Formula; Symmetry; System; measured; Method; Remark; Result
BaO₆PbSn₂; Pmm2; -; -; PBE; -; electron effective mass 0.22 m_0
Cu₂S₂Tl; I4/mmm; (101) slab, 7.1 Å slab; -; r2SCAN; -; vacuum work function 5.42 eV
ordered Sn₀.₅Si₀.₅HfO₄; Imm2; -; -; r2SCAN; -; calculated band gap 3.26 eV
CSi3; Fmm2; neutral Si vacancy (next to 1 C), 32-atom cell; -; PBE; -; electronic density of states near the Fermi level (within about 0.4 eV) 0.171 states/eV per atom
ordered PbS₀.₅Se₀.₅; R-3m; (11-20) slab, 6.4 Å slab; -; PBE; doubtful: it includes the strain energy of another functional's geometry; surface formation energy 0.57 J m⁻²
ZnTe; F-43m; (110) surface, 10.9 Å film; bulk ZnTe (zincblende, F-43m): band gap = 2.3 eV; HSE06@PBE; -; calculated band gap 2.40 eV
ordered Hf₀.₅Zr₀.₅SnS₄; P3m1; neutral vacancy on the S sublattice (site 2 of 8), supercell of 36 atoms; -; PBE+D3(BJ); -; "average outward relaxation of the first-neighbor shell around the defect 0.035 angstrom; displacement d_max of the most displaced host atom 0.692 angstrom"
GeO₆Si₂; C2; neutral Si-on-Ge antisite defect, 36-atom supercell, elemental reference states; -; PBE; doubtful: it includes the strain energy of another functional's geometry; defect formation enthalpy ΔH_f -3.87 eV
K₂P₃Pb; R-3m; -; -; PBE; doubtful: the cell and its end members may not have kept one structure; ΔE_mix vs. Fd-3m KPb₂ and Fd-3m KP₂ -13.68 meV per atom
NbO₆RuSr₂; I4/m; neutral vacancy on the O sublattice (6-fold site), supercell of 30 atoms; -; PW91; -; "electronic density of states near the Fermi level (within about 0.4 eV) 0.317 states/eV per atom; spin polarisation of the electronic states near the Fermi level -66.32 %; net magnetic moment of the simulation cell (spin only) 2.997 Bohr magnetons; highest spin moment of any atom 1.177 Bohr magnetons"
Li₂NaSb; P6₃mc; -; -; MACE-MPA-0+D3(BJ) (machine-learned potential); -; bulk elastic modulus 32 GPa
L10 FeNi; P4/mmm; -; FeNi (alloy, Fm-3m): ordered moment = 2.6 μB (for Fe, neutron diffuse scattering); PBEsol; -; "electronic density of states near the Fermi level (within about 0.4 eV) 0.796 states/eV per atom; spin polarisation of the electronic states near the Fermi level -25.72 %; highest spin moment of any atom 2.540 Bohr magnetons"
ordered AlP₀.₅As₀.₅; P3m1; (11-20) slab, 7.9 Å slab; -; PBE+D3; doubtful: it includes the strain energy of another functional's geometry; surface formation energy 0.90 J m⁻²
hcp copper; -; substitutional Co dopant, sublattice concentration 1/36; -; PBEsol; -; "electronic density of states near the Fermi level (within about 0.4 eV) 0.368 states/eV per atom; spin polarisation of the electronic states near the Fermi level -14.74 %; net magnetic moment of the simulation cell (spin only) 0.819 Bohr magnetons; highest spin moment of any atom 1.031 Bohr magnetons"
Al₄CuPt; I422; (100) slab, 12.2 Å slab; -; PBEsol; -; surface formation energy 1.56 J m⁻²
β-Si3N4; P63/m; (0001) surface, 7.3 Å film; Si3N4 (phase not stated): mean surface energy = 1.8 J/m² (powder, clean, not oxidised); r2SCAN; doubtful: it includes the strain energy of another functional's geometry; surface formation energy 3.00 J m⁻²
Cu₅Pt; P-3m1; Fe on the Cu site (site 3 of 3), 20% Fe-doped; -; PBEsol; -; electronic density of states near the Fermi level (within about 0.4 eV) 0.821 states/eV per atom
germanium-I; -; (001) slab, H-terminated 21.3 Å slab; -; PBEsol; -; calculated band gap 0.49 eV
aluminium; -; (110)-oriented slab, ≈10 Å thick, Al → Ni substitution at the outermost Al sites; -; PBEsol; -; electronic density of states near the Fermi level (within about 0.2 eV) 0.497 states/eV per atom
ordered Sn₀.₅Ge₀.₂₅Si₀.₂₅O₂; Cmm2; Bi on the Sn site (site 2 of 2), sublattice concentration 1/4; -; LDA; doubtful; "net magnetic moment of the simulation cell (spin only) 0.253 Bohr magnetons; highest spin moment of any atom 0.082 Bohr magnetons"
lutetium monoselenide; -; (110)-oriented slab, slab thickness of about 10 Å; -; PBEsol; -; vacuum work function 3.38 eV
ScAlO3; R3c; (11-20) surface, 7.6 Å film; -; LDA; doubtful: it includes the strain energy of another functional's geometry; surface formation energy 1.88 J m⁻²
InAlN2; Cm; O substituting for N (site 4 of 6), 1 in 18; Al0.5In0.5N (alloy, wurtzite, P63mc): optical gap = 2.56 eV (film, sputtered on sapphire, degenerate n-type 10^20-10^21 cm-3, Burstein-Moss shifted); PBEsol; -; "calculated width of the largest electronic gap close to E_F 0.891 eV; calculated energy of the lowest unoccupied state relative to the highest occupied state 0.000 eV"
MgZnTe2; R3m; (11-20) surface, 8.8 Å film; -; HSE06@PBE; -; IP 6.00 eV